As measured, TaGe2 (P6222) has a volume of 15.79 Å³/atom (diffraction). According to DFT (PBEsol), TaGe2 in I4/mmm has a volume of 15.9 Å³/atom.
According to vdW-DF-cx, HfN in P63/mmc (started as P63/mmc) (remark: doubtful) has a mean Fermi velocity of 5.001 10⁵ m/s.
As measured, unstrained MgSiO3 (enstatite, Pbca) has a band gap of 8.8 eV (300 K, normal-incidence specular reflectance). At the WC level, CaIrO3-type MgSiO3 (+1.2% uniaxial strain along [100]) shows a computed band gap of 4.98 eV.
At the DFT (PBEsol) level, NiAgAl4 in P4/mmm shows a density of states within about 0.2 eV of the Fermi level of 0.356 states/eV per atom.
At the r2SCAN meta-GGA level, Al2InGa5As7Sb in Pm (-0.5% uniaxial strain along [001]) shows a longest distance from Ga to its first shell of neighbours of 2.507 Å and a mean transverse strain of 0.099 %.
At the PET-OMat-S (machine-learned potential) level, Ru5Pd2Si2Ge2 in P3m1 shows a bulk modulus of 179 GPa.
At the MACE-MPA-0 (machine-learned potential) level, LaCoGa5 in P4/mmm shows a formation energy of -0.45 eV/atom.
According to HSE06 hybrid DFT, CdPb4S5 in I4/mmm (+2% uniaxial strain along [100]) has a volume of 25.9 Å³/atom.
At the r2SCAN meta-GGA level, Sr2MnWO6 in P21/c (+1.6% biaxial strain in the (100) plane) (remark: not the ground state) shows a net magnetic moment of 0.50 μB/atom.
According to DFT-LDA, SnPbAs2 in R3m (+3.6% shear strain between [11-20] and [1-100]) has a density of states within about 0.2 eV of the Fermi level of 0.484 states/eV per atom and a mean Fermi velocity of 7.581 10⁵ m/s.
At the DFT (PBEsol) level, YBO2Se in Cmc21 shows a volume of 19.1 Å³/atom.
According to MACE-MPA-0 (machine-learned potential), Ge9Si2C in P3m1 has a bulk modulus of 71 GPa.
At the TASK level, RbTiPO5 in Pna21 (at 10 GPa) (remark: doubtful) shows a mean electron effective mass of 2.23 m_e.
According to PBEsol+DMFT, LaFe2Pb in P63/mmc has a largest lasting moment of a d shell in the paramagnet of 1.480 μB, a largest instantaneous moment of a d shell of 2.179 μB and a mass enhancement of the quasiparticles of 3.288.
According to HSE06 hybrid DFT, FeZrF6 in P4/mmm (P4/mmm order with 67% unlike pairs) has a computed band gap of 2.91 eV.
According to EAM (force field), Cu3Co4Ni5 in Pmm2 has a volume of 11.2 Å³/atom.